Calculations on rock-salt barium sulphide (Fm-3m) (+2.4% (111) biaxial strain) with DFT-PBEsol yield a lowest zone-center optical phonon frequency (negative if imaginary) of 134.2 cm^-1, a relative permittivity εr (electronic contribution, averaged over directions) of 4.952, a long-wavelength refractive index n∞ averaged over polarisation directions of 2.225 and a linear birefringence (e-ray index minus o-ray index) of -0.021. Experimentally, unstrained BaS (Fm-3m) has a refractive index of 2.155 (at 589 nm). Experimentally, unstrained BaS (rock-salt, Fm-3m) has an electronic permittivity of 4.64. With DFT-PBEsol, we obtain for Sr2CuPd3P4 (P-4m2) (-3% (001) biaxial strain) a mean in-plane stress σ∥ (positive = tensile) of -3.889 GPa. Calculations on Ba2Ga3Al4Ge (P-4m2) (+1.5% (001) biaxial strain) with HSE03 yield a calculated VBM–CBM gap of 0.00 eV. With WC, we obtain for CrIr5 (Cmmm) (↑↑↓) a net magnetic moment μ of 0.00 μB per atom. Calculations on zinc orthovanadate (R-3m) (-1% (0001) biaxial strain) with DFT-PBEsol yield a calculated VBM–CBM gap of 2.63 eV. Measurements on unstrained Zn3V2O8 (Cmce) find a band gap of 2.96 eV (powder, UV-vis absorption edge with integrating sphere). With DFT-HSE06, we obtain for YCuGeS3 (P21/m) (lattice parameters set to YCuSnS3 values) a calculated VBM–CBM gap of 1.82 eV. Calculations on cobalt oxyfluoride (P41212) (spin-parallel state) with DFT-HSE06 yield a net magnetic moment μ of 0.67 μB per atom. With PET-OMat-S (machine-learned potential), we obtain for Ba6FeCoC8 (P-1) a mean atomic volume of 21.5 Å3/atom. With DFT-PBEsol, we obtain for WRu4NiAl2 (R-3m) (+1.2% (10-10) biaxial strain) a mean atomic volume of 13.5 Å3/atom. With DFT-r2SCAN, we obtain for MnPd3Ag4 (Immm) a D_calc of 10.40 g/cm3, a mean distance to the closest neighbouring atom of 2.780 angstrom, an a-axis lattice constant of 3.920 angstrom, a length of lattice vector b of 4.091 angstrom, a unit cell dimension c of 16.05 angstrom and a ⟨d⟩ from the Ag site to its 12 NNs of 2.848 angstrom. Calculations on Cr2ZrTiN4 (C2/m) (spin-parallel state) with DFT-HSE06 yield a largest local magnetic moment (spin contribution) of 2.601 Bohr magnetons. With DFT-PBEsol, we obtain for In2Al5P3As4 (R3m) a mean atomic volume of 23.2 Å3/atom.